Calculations on BaPbZnO₂Br₂ [Cm, no. 8] with DFT (PBEsol) yield a calculated direct band gap of 2.804 eV. With DFT (PBEsol), we obtain for NaAg3SiSe4 [P-43m] (remark: without LO-TO splitting) a highest Γ-point phonon frequency of 365 cm⁻¹. With MACE-MPA-0 (machine-learned potential), we obtain for Ga₅AlP₄Sb₂ [Pmm2, no. 25] (+1.5% biaxial strain parallel to (001), zero out-of-plane strain) a strain-induced change in total energy of 4.833 meV/atom and a mean in-plane stress σ∥ (positive = tensile) of 2.130 GPa. Calculations on Ti₃Si [Pm-3n, no. 223] with DFT (LDA) yield a formation energy per atom of -0.53 eV atom⁻¹. Calculations on LiCu₃TiTe₄ [P-43m, no. 215] (+3% biaxial strain parallel to (111)) with hybrid DFT (HSE06) yield a calculated Eg of 1.79 eV. As measured, unstrained LiCu3TiTe4 (P-43m) has a band gap of 1.34 eV (powder, diffuse reflectance). With DFT (PBEsol), we obtain for Sc₃C [R-3c, no. 167] (in the Sc₃O lattice) (remark: doubtful) a resistivity ρ at 300 K of 128.9 μΩ·cm. Calculations on SnGe₂Si₆C [Cm, no. 8] with TPSS yield a calculated Eg of 0.34 eV. With DFT (PBEsol), we obtain for scheelite-type barium tungstate [I4₁/a, no. 88] an ε(0) of 9.4. In experiments on BaWO4 (I41/a), the static permittivity is 8.4 (powder, microwave permittivity measurement). With DFT (PBEsol), we obtain for Cs₂Sr₂BiAs [P4mm, no. 99] a cell volume per atom of 44.1 Å³ per atom. With WC, we obtain for BaLaCuSe3 [Cmcm] a calculated Eg of 1.17 eV. With DFT (PBEsol), we obtain for Ta₂GaC [R3m, no. 160] a formation energy per atom of -0.59 eV atom⁻¹. Calculations on Sc₄Co [I4/m, no. 87] with DFT (PBEsol) yield a formation energy per atom of -0.14 eV atom⁻¹. With hybrid DFT (HSE06), we obtain for L12 Fe₃Ge (under uniaxial strain of -3% in the [111] direction) a calculated Eg of 0.00 eV. With r2SCAN+D3(BJ), we obtain for Sb3GaSe4Te2 [Cm] a hole effective mass (harmonic mean over directions) of 0.387 m_e, an isotropic shear modulus μ (Hill approximation) of 14.29 GPa, a Young's modulus E in the Hill approximation of 36.62 GPa and a Hill-averaged Poisson ratio of 0.281. Calculations on ordered InP₀.₄As₀.₆ [I-4m2, no. 119] with r2SCAN+D4 yield a hole effective mass (harmonic mean over directions) of 0.092 m_e. With HISS, we obtain for Au₂AgZn [P4mm, no. 99] a calculated Eg of 0.00 eV.